First-principles data

Compound & Space group & Functional & Average volume per atom [Å3/atom] & expt. \\
\hline
Bi$_{3}$CeS$_{6}$ & P2$_{1}$/m & r²SCAN+rVV10 & 25.7 & - \\
SrCuMgF$_{6}$ & P-31c & r2SCAN & 13.8 & - \\
Y3SnCN & P-3m1 & r2SCAN & 19.7 & - \\
Ni$_{2}$Cu$_{3}$Ga & Cmcm & r2SCAN & 11.4 & - \\
Ho2RhIn8 & P4/mmm & r2SCAN & 23.2 & - \\
AsBa$_{4}$Cl$_{2}$Sb & P2/m & r²SCAN+rVV10 & 37.5 & - \\
TlHfSe2F & P21/m & r²SCAN+rVV10 & 24.4 & - \\
NH$_{4}$PO$_{3}$-II & - & r²SCAN+rVV10 & 8.9 & NH4PO3 (Cmce): volume = 9.91 Å³/atom (diffraction) \\
K$_{2}$NiIO$_{6}$ & C2/m & r2SCAN & 15.4 & - \\
Rb2CePd3F12 & R-3m & r2SCAN & 17.6 & - \\
NiPdZn$_{2}$ & P4/mmm & r2SCAN & 12.8 & - \\
Mn$_{2}$SnF$_{8}$ & C2/m & r²SCAN+U & 12.7 & - \\